| compound | space group | theory | non-SOC r2SCAN band gap [eV] | experiment |
|---|---|---|---|---|
| monoclinic NaPbF5 | C2/c | r2SCAN | 3.61 | - |
| InAlO3 | P63/mmc | r2SCAN | 3.04 | - |
| monoclinic Cs2SiSe3 | C2/m | r2SCAN | 2.62 | - |
| rhombohedral K4SnBr6 | R-3c | r2SCAN | 3.61 | - |
| RbLiZnSe2 | I-4m2 | r2SCAN | 2.46 | - |
| RbBaSb | P63/mmc | r2SCAN | 0.73 | - |
| trigonal CdScIO6 | P-31c | r2SCAN | 2.52 | - |
| tetradymite (Bi14Te13S8) | R-3 | r2SCAN | 0.66 | - |
| rhombohedral AlRhF6 | R-3 | r2SCAN | 2.49 | - |
| SrHfO3 | P4mm | r2SCAN | 4.37 | SrHfO3 (cubic perovskite, Pm-3m): band gap = 6.1 eV |
| tetragonal Mg2PoS | I-42d | r2SCAN | 2.25 | - |
| monoclinic Cs4H2IBr | P2/m | r2SCAN | 3.34 | - |
| Th(SeO3)2 | P21/c | r2SCAN | 4.54 | - |
| monoclinic C17H14AgClN2O5 | P2_1/m | r2SCAN | 1.60 | - |
| TaSe2 | C2/m | r2SCAN | 0.28 | TaSe2 (P63/mmc): band gap = 0 eV (a metal, no gap) |
| monoclinic AcIrH4 | C2/c | r2SCAN | 1.78 | - |
| rhombohedral Fr4NaCl5 | R-3m | r2SCAN | 4.78 | - |
| cubic Mg4B6O12S | I-43m | r2SCAN | 6.44 | - |
| orthorhombic C4H11NO4 | Pca2_1 | r2SCAN | 5.23 | - |
| trigonal BaGaAs | P3m1 | r2SCAN | 0.33 | - |
| Rh2S2BrCl | Cm | r2SCAN | 0.97 | - |
| triclinic C9H16B9NO | P-1 | r2SCAN | 3.08 | - |
| triclinic Zr2ON2 | P1 | r2SCAN | 2.03 | - |
| rhombohedral Na2HgSnCl6 | R3 | r2SCAN | 1.95 | - |